Simulation summary

crystal  space group  system  functional  remark  result  observed
ReBi16Lu15O48  No. 1  -  DFT-r2SCAN  the magnetic order is undecided  total magnetic moment per atom 0.03 μB per atom  -
thortveitite (Sc2Si2O7)  -  -  r2SCAN+U  -  shear modulus G 78 GPa; modulus of elasticity 204 GPa  Young's modulus 229 GPa (beta (type C), ceramic, 300 K, nanoindentation)
PrTlTe2  No. 166  -  r2SCANh  -  V/N 37.3 Å³/atom  -
Ir17MnMg36  No. 123  -  DFT-r2SCAN  -  formation enthalpy -0.33 eV/atom  -
ZrSe3  P21/m  (001) surface  the study of adsorption in HSE06+D4 (starting from r2SCAN+rVV10's structures)  at this coverage  H adsorption energy (HSE06+D4) 0.80 eV  -
Rb2LiTbCl6  Fm-3m  -  r2SCAN+rVV10  -  bulk modulus B0 27 GPa  -
(0 1 0)-oriented Sc5Sb4Te surface  No. 71  -  r2SCAN+rVV10  -  surface energy 0.69 J m-2  -
Ba3GeO5  No. 140  -  DFT-r2SCAN  -  bulk modulus B0 78 GPa  -
ordered Hf2In2.5Al0.5  No. 12  no spin  r2SCAN+rVV10  -  formation enthalpy -0.24 eV/atom  -
Hf8C4N3  C2/m  (010) surface  RPBE  on the Hf2CN side of (010), O next to Hf, H to C  E_ads(dissociated H2O, adjacent fragments, RPBE) -1.38 eV  -
Ga2Ru2SrC  No. 123  -  DFT-r2SCAN  -  shear modulus G 96 GPa; modulus of elasticity 234 GPa  -
B20 OsSi  -  -  DFT-HSE06  -  calculated lowest direct bandgap 1.20 eV; calculated Eg (with SOC) 0.76 eV  band gap 0.34 eV (cubic FeSi type, 300 K)
SnLaGe  No. 63  -  DFT-r2SCAN  -  total magnetic moment per atom 0.00 μB per atom  -
Gd2PdAl3  P63/mmc  interstitial H  DFT-r2SCAN  -  binding energy of a single interstitial H atom -0.07 eV; relaxation volume of one H interstitial 3.6 Å³; net cell magnetic moment change ΔM for one added H atom 0.45 Bohr magnetons  -
SiAs4Se8  No. 2  -  DFT-HSE06  -  calculated lowest direct bandgap 1.74 eV  -
BeTi2Si2  No. 12  -  DFT-r2SCAN  -  V/N 13.3 Å³/atom  -